{"compound": "CoPdBr4", "system": "sheet, on the lattice of CoNiBr4", "method": "PBEsol", "vacuum work function [eV]": 5.28}
{"compound": "monoclinic Al3GaN2P2", "space_group": "#6", "method": "PET-OMat-S (machine-learned potential)", "bulk modulus B_0 [GPa]": 117}
{"compound": "trigonal Mo2InCsO8", "space_group": "#164", "method": "r²SCAN", "formation energy per atom [eV/atom]": -2.19}
{"compound": "monoclinic SmPrO3", "space_group": "#10", "method": "PBEsol", "unit-cell parameter a [Å]": 5.809, "lattice parameter b [Å]": 3.779, "length of lattice vector c [Å]": 6.490, "volumetric mass density [g/cm^3]": 7.910, "mean nearest-neighbour distance [Å]": 2.311, "conventional unit cell angle β [°]": 90.32}
{"compound": "trigonal Al2Ti4CN", "space_group": "#164", "method": "PBEsol", "DOS near E_F (about ±0.2 eV) [states/eV per atom]": 0.439}
{"compound": "YGaO3", "space_group": "R32", "system": "R32 order with 57% unlike pairs", "method": "r²SCAN", "formation energy per atom [eV/atom]": -2.82}
{"compound": "rhombohedral Al3GaO6", "space_group": "#146", "method": "r²SCAN", "formation energy per atom [eV/atom]": -3.05}
{"compound": "monoclinic Mn12ZrScP7", "space_group": "#6", "method": "PBE", "unit-cell parameter a [Å]": 9.159, "lattice parameter b [Å]": 3.550, "length of lattice vector c [Å]": 9.166, "conventional unit cell angle β [°]": 119.7}
{"compound": "tetragonal Sn2Ag3Ni3", "space_group": "#115", "system": "-3% biaxial strain in the (110) plane", "method": "LDA", "volume per atom [A^3/atom]": 14.7}
{"compound": "epsilon-InSe", "method": "PBE+D3(BJ)", "unit-cell parameter a [Å]": 4.025, "length of lattice vector c [Å]": 16.55, "volumetric mass density [g/cm^3]": 5.542, "mean nearest-neighbour distance [Å]": 2.655, "minimum distance from Se to its nearest neighbors [Å]": 2.655, "largest Se–ligand distance in the first coordination shell [Å]": 2.656, "measured": "a = 4.005, c = 16.64 Å (X-ray diffraction); InSe (phase not stated): density 5560 kg/m³"}
{"compound": "tetragonal TiPbO3", "space_group": "#99", "system": "-0.75% uniaxial strain along [001]", "method": "PBE", "volume per atom [A^3/atom]": 14.0, "measured": "unstrained TiPbO3 (P4mm): volume 12.62 Å³/atom (298 K, diffraction)"}
{"compound": "SrNi2Bi2O8", "space_group": "R-3", "method": "r²SCAN", "largest on-site spin moment [μB]": 1.620}
{"compound": "orthorhombic NiPtPdMn", "space_group": "#47", "method": "PBE", "volume per atom [A^3/atom]": 13.9}
{"compound": "Al2TaNbO8", "space_group": "C222", "system": "at 3 GPa", "method": "HSE06@PBE", "calculated band-gap energy [eV]": 3.82}
{"compound": "tetragonal TiGeO4", "space_group": "#113", "system": "-1.5% biaxial strain in the (001) plane", "method": "revTPSS", "calculated band-gap energy [eV]": 1.64}
{"compound": "bcc W", "method": "PBE", "volume per atom [A^3/atom]": 16.2, "measured": "volume 15.85 Å³/atom (diffraction)"}
{"compound": "cubic ReGdSr2O6", "space_group": "#225", "method": "PBE+U", "unit-cell parameter a [Å]": 8.419}
{"compound": "tetragonal Ti2EuCaO6", "space_group": "#121", "method": "LDA", "formation energy per atom [eV/atom]": -3.56}
{"compound": "alpha-quartz SiO2", "space_group": "P3121", "system": "+0.75% biaxial strain in the (0001) plane", "method": "r²SCAN", "remark": "doubtful", "hole effective mass (harmonic mean over directions) [m0]": 3.485}
{"compound": "hexagonal Ga2Y", "space_group": "#191", "method": "PET-MAD-S 1.6 (machine-learned potential)", "volume per atom [A^3/atom]": 20.7, "measured": "volume 21.10 Å³/atom (diffraction)"}
{"compound": "trigonal PbSi4C4Sn", "space_group": "#156", "method": "PBE", "volume per atom [A^3/atom]": 15.1}
{"compound": "trigonal Zn2Hg3CdO6", "space_group": "#156", "system": "at 9 GPa", "method": "PET-MAD-S 1.6 (machine-learned potential)", "volume per atom [A^3/atom]": 13.9}
{"compound": "hcp Hf", "space_group": "P63/mmc", "method": "WC", "DOS near E_F (about ±0.2 eV) [states/eV per atom]": 0.822, "average band velocity magnitude at E_F [10⁵ m/s]": 3.762}
{"compound": "orthorhombic Al4P3As", "space_group": "#38", "system": "-1.2% biaxial strain in the (001) plane", "method": "PW91", "calculated lowest direct bandgap [eV]": 1.502}